According to DFT (PBEsol), a neutral As vacancy defect (Vac_As) (site 2 of 2) in trigonal Al₆SbAs₅ (#157) (36-atom cell) (remark: doubtful: the moment doesn't fit the electron count, so bands are partly filled on this k-mesh) has a total spin moment ms of the cell of 0.553 μB and a highest spin moment of any atom of 0.043 μB.
At the DFT (PBE) level, rhombohedral Y₂ClF (112̄0) (#160) (5.5 Å film) shows a γ_surf of 0.61 J m-2.
At the DFT (r2SCAN) level, WMnCo2P2 (Pmn21) (remark: doubtful: it includes the strain energy of another functional's geometry) shows an E_form of -0.51 eV/atom.
According to rev-vdW-DF2, rock-salt InP (110) (9.7 Å film) has a WF of 4.81 eV. In experiments on InP (F-43m), the work function is 4.65 eV ((110) face).
According to DFT (PBE), trigonal PdTe₂ (101̄0) (#164) (17.5 Å film) has a calculated band-gap energy of 0.00 eV. In the lab, bulk PdTe2 (C6, P-3m1) shows a band gap of 0 eV (a metal, no gap).
At the MACE-MPA-0 (machine-learned potential) level, monoclinic HgPd₂Pt (#12) shows a Voigt–Reuss–Hill shear modulus of 41.30 GPa, a Young's modulus E in the Hill approximation of 113.7 GPa, a polycrystalline Poisson's ratio ν (Hill average) of 0.376, an isotropic aggregate VP of 3.708 km s⁻¹, a transverse acoustic velocity vT in polycrystalline form of 1.653 km s⁻¹ and a Debye temperature (elastic) of 217.2 K.
At the DFT (r2SCAN) level, orthorhombic Ta₃Ge₄Si₂ (001) (#21) (20.0 Å film) (remark: doubtful: it includes the strain energy of another functional's geometry) shows a γ_surf of 1.84 J m-2.
At the DFT (PBE) level, rhombohedral ZnCu (101̄0) (#166) (4.5 Å film) (remark: doubtful) shows a density of states within about 0.2 eV of the Fermi energy of 0.362 states/eV per atom.
At the rSCAN level, a Hg-for-Au substitution (Hg_Au) in cubic Au₃Y₃Sb₄ (#220) (16.7% Hg) shows a calculated largest spacing between adjacent energy levels near the Fermi level of 0.552 eV and a calculated E_gap (HOMO-LUMO) of 0.000 eV.
According to PW91, a sheet of monoclinic SnZrS₄ (#10) (1 layer) has a calculated band-gap energy of 0.20 eV.
At the WC level, cubic ordered Al₀.₇₅Ga₀.₂₅N (#215) shows a mean atomic volume of 10.8 Å³ per atom.
According to MS2, 3C-SiC (#216) has a mixing energy relative to C and Si in the Fd3̄m structure of -232.9 meV per atom.
At the DFT (r2SCAN) level, Pt5NiSi3 (Amm2) shows a calculated band-gap energy of 0.00 eV.
At the PET-OMAD-S (machine-learned potential) level, PtSeTe (P3m1) shows a mean atomic volume of 22.0 Å³ per atom.
According to WC, the (11-20) surface of MgHgSeTe (R3m) (8.9 Å film) has an EA of 4.04 eV.
According to DFT (PBEsol), tetragonal LaSbTe (100) (#129) (6.5 Å film) has a WF of 4.30 eV.
According to DFT (r2SCAN), a (100) film of IrW (about 11 Å thick, with Rh for the outermost Ir) has a calculated band-gap energy of 0.00 eV.
According to MS2, α-Li₂O (111) (5.3 Å film) has a VBM depth below vacuum of 3.94 eV.
According to WC, Fe3Co (P4/mmm) has a density of states within about 0.4 eV of the Fermi energy of 0.659 states/eV per atom, a spin polarisation near the Fermi level of 1.79 % and a highest spin moment of any atom of 2.583 μB.
At the HSE06@PBE level, trigonal ordered GaP₀.₅As₀.₅ (112̄0) (#156) (3.9 Å film) shows a VBM depth below vacuum of 6.08 eV.
At the DFT (LDA) level, AuCu3-type In₃Y (111) (8.1 Å film) (remark: doubtful) shows a density of states within about 0.2 eV of the Fermi energy of 0.647 states/eV per atom.
At the DFT (LDA) level, a neutral Be vacancy defect (Vac_Be) (site 1 of 3) in monoclinic CuBe₃ (#12) (24-atom cell, Cu-rich) shows a formation energy of 0.96 eV.
According to rev-vdW-DF2, a neutral Cr vacancy defect (Vac_Cr) in hexagonal CrWSe₄ (#187) (24-atom cell) has an average outward displacement of the defect's nearest neighbors of 0.050 Å and a maximum host-atom displacement of 0.073 Å.
According to DFT (PBEsol), Sb substituting for Zn (site 2 of 2) in MgZn3Te4 (Pmm2) (1 in 12) has a total spin moment ms of the cell of 1 μB and a highest spin moment of any atom of 0.247 μB.
According to DFT (PBE), the (001) surface of MoSBr (F-43m) (5.0 Å film) has a γ_surf of 0.27 J m-2.
According to DFT (PBEsol), the (001) surface of tetragonal WSi2 (I4/mmm) (7.8 Å film) has an average nearest-neighbour interatomic distance of 2.552 Å, a z_max − z_min of the slab's atomic positions of 6.369 Å and a minimum interatomic distance of 2.550 Å.
At the DFT (PBEsol) level, ZrBr (R-3m) (remark: doubtful) shows a density of states within about 0.2 eV of the Fermi energy of 0.204 states/eV per atom.
At the DFT (LDA) level, a sheet of AlVSe2Te2 (Pm) (1 layer) (remark: doubtful: it includes the strain energy of another functional's geometry) shows an E_form of -0.39 eV/atom.
At the DFT (r2SCAN) level, monoclinic TaAsO (010) (#14) (8.4 Å film) shows a density of states within about 0.2 eV of the Fermi energy of 0.248 states/eV per atom.
According to DFT (PBEsol), Mg2Zn2STe3 (Cm) has a lowest optical phonon frequency at Γ (imaginary shown as negative) of 39.01 cm⁻¹.
According to SevenNet-0 (machine-learned potential), a neutral Cu vacancy defect (Vac_Cu) in tetragonal CuLaOTe (#129) (32-atom cell, from the pure elements) has a formation energy of -0.16 eV.
According to r2SCAN+rVV10, galena (PbS) (#225) has a calculated band-gap energy of 0.50 eV. In the lab, it shows a band gap of 0.41 eV (bulk).